Computed values

CdSO4 (Cmcm) by r2SCAN -> cell volume per atom 12.2 Å3/atom; vs measured: CdSO4 (Pmn21): volume = 12.12 Å³/atom (diffraction)
SbCrO3 (R32) by PBE -> cell volume per atom 12.6 Å3/atom
monoclinic Ti3TaNi2Al6 (P2/m, #10) by SevenNet-0 (machine-learned potential) -> cell volume per atom 15.0 Å3/atom
SeS (C2) by vdW-DF-cx -> cell volume per atom 22.5 Å3/atom
alpha-GeSe by LDA -> cell volume per atom 21.6 Å3/atom; vs measured: volume = 22.57 Å³/atom (diffraction)
Cd2SSe (R-3m) by PBE -> cell volume per atom 22.1 Å3/atom
Al2AsP (P-4m2) by PET-MAD-S 1.6 (machine-learned potential) -> cell volume per atom 21.7 Å3/atom
monoclinic BiSb (P2/m, #10) by PET-MAD-S 1.6 (machine-learned potential) -> cell volume per atom 34.3 Å3/atom
C (Fd-3m) by PBEsol -> cell volume per atom 5.6 Å3/atom; vs measured: volume = 5.67 Å³/atom (diffraction)
monoclinic Al3InGaAs5 (Pm, #6) by r2SCAN -> cell volume per atom 23.9 Å3/atom
In2AlAs2Sb (P3m1) by PBEsol -> cell volume per atom 28.3 Å3/atom
cristobalite-type GeO2 (P4_12_12, #92) by RPBE -> cell volume per atom 16.2 Å3/atom; vs measured: GeO2 (P42/mnm): volume = 9.26 Å³/atom (diffraction)
cubic Ti4Co4Sb3As (P-43m, #215) by PBEsol -> cell volume per atom 15.9 Å3/atom
alpha-cristobalite SiO2 (P4_12_12, #92) by CHGNet 0.3.0 (machine-learned potential) -> cell volume per atom 15.5 Å3/atom; vs measured: volume = 14.35 Å³/atom (diffraction)
trigonal ordered AlAs0.5Sb0.5 (P3m1, #156) by SevenNet-0+D3(BJ) (machine-learned potential) -> cell volume per atom 25.7 Å3/atom
rhombohedral SrCu2Ga (R-3m, #166) by PBEsol -> cell volume per atom 20.5 Å3/atom; vs measured: volume = 20.96 Å³/atom (diffraction)